With DFT-r2SCAN, we obtain for a random solid solution of Pd2Ge0.476As0.524 in P-62m an energy of formation of -0.45 eV/atom. With r2SCAN+rVV10, we obtain for Pb2CdI6 in P-31m an energy of formation of -0.71 eV/atom. With DFT-r2SCAN, we obtain for a random solid solution of MnRh0.75Pt0.25 in Pm-3m an energy of formation of -0.49 eV/atom. Calculations on a random solid solution of V0.75Ti2.25B4 in Immm with DFT-r2SCAN yield an energy of formation of -0.97 eV/atom. With DFT-r2SCAN, we obtain for a random solid solution of Ta0.5Sc0.5CoGe in Pnma an energy of formation of -0.50 eV/atom. Calculations on Th3P4-type hafnium(IV) nitride with DFT-r2SCAN yield an energy of formation of -1.79 eV/atom. With DFT-r2SCAN, we obtain for a random solid solution of Zr2NiP1.5As0.5 in P63/mmc an energy of formation of -1.35 eV/atom. Calculations on double perovskite IrLa2NiO6 with DFT-r2SCAN yield an energy of formation of -2.40 eV/atom. With r2SCAN+rVV10, we obtain for a random solid solution of Ca2.238Sr0.762SnO in Pm-3m an energy of formation of -1.80 eV/atom. With DFT-r2SCAN, we obtain for hafnium indium carbide MAX phase in P63/mmc an energy of formation of -0.82 eV/atom. With DFT-r2SCAN, we obtain for C3OTi4 in R-3m an energy of formation of -1.47 eV/atom. Calculations on a random solid solution of Ru0.267Ge0.733Te in R3m with r2SCAN+rVV10 (remark: The cell didn't keep the structure that is given, since its atoms moved up to 1.8 Å from their sites and it was strained by 5%, so its values are those of a distorted form) yield an energy of formation of 0.06 eV/atom. With DFT-r2SCAN, we obtain for a random solid solution of Nb1.5V0.5O5 in C2/c an energy of formation of -2.76 eV/atom. Calculations on a random solid solution of CaVScO4 in P21/c with r2SCAN+U yield an energy of formation of -3.28 eV/atom. Calculations on a random alloy of Mg0.938Ag0.062Te in P63mc with r2SCAN+rVV10 yield an energy of formation of -0.94 eV/atom. Calculations on a random solid solution of SrRu0.5Zr0.5O3 in Pnma with DFT-r2SCAN yield an energy of formation of -2.82 eV/atom. With DFT-r2SCAN, we obtain for a random alloy of Hf0.875Zr0.125SiO4 in I41/amd an energy of formation of -3.45 eV/atom. Calculations on CaIrO6Sr3 in R-3c with DFT-r2SCAN yield an energy of formation of -2.58 eV/atom. Calculations on Bi6O20P4Sr in P-1 with DFT-r2SCAN yield an energy of formation of -2.10 eV/atom. Calculations on Ca2Cu2Ge2La in R-3m with r2SCAN+rVV10 yield an energy of formation of -0.56 eV/atom. With r2SCAN+rVV10, we obtain for S6TaTi2 in P-31m an energy of formation of -1.42 eV/atom. With r2SCAN+rVV10, we obtain for I2SeTeTh in C2/m an energy of formation of -1.25 eV/atom. With DFT-r2SCAN, we obtain for a random solid solution of YTa0.65Nb0.35O4 in C2/c an energy of formation of -3.52 eV/atom. With DFT-r2SCAN, we obtain for a random solid solution of RhIn0.767Al0.233 in Pm-3m an energy of formation of -0.63 eV/atom. Calculations on OTeV in Pmmn with r2SCAN+rVV10 yield an energy of formation of -1.52 eV/atom. With DFT-r2SCAN, we obtain for a random solid solution of Ta0.5Nb0.5As in I41md an energy of formation of -0.72 eV/atom. With DFT-r2SCAN, we obtain for a random solid solution of Co0.25Al3.75C3 in R-3m an energy of formation of -0.13 eV/atom. Calculations on PtScZn in Cmcm with DFT-r2SCAN yield an energy of formation of -1.01 eV/atom. Experiment gives NbO2 (I41/a) a formation enthalpy of -796 kJ/mol (298 K, thermochemical tables). Calculations on body-centered tetragonal niobium dioxide in I41/a with DFT-r2SCAN yield an energy of formation of -2.79 eV/atom. With r2SCAN+rVV10, we obtain for a random alloy of Ga0.756Al0.244Sb in F-43m an energy of formation of -0.21 eV/atom. With DFT-r2SCAN, we obtain for a random solid solution of Nb0.5Ta1.5Se3 in P21/m an energy of formation of -0.90 eV/atom. Calculations on Br6GdSb in C2 with r2SCAN+rVV10 yield an energy of formation of -1.37 eV/atom.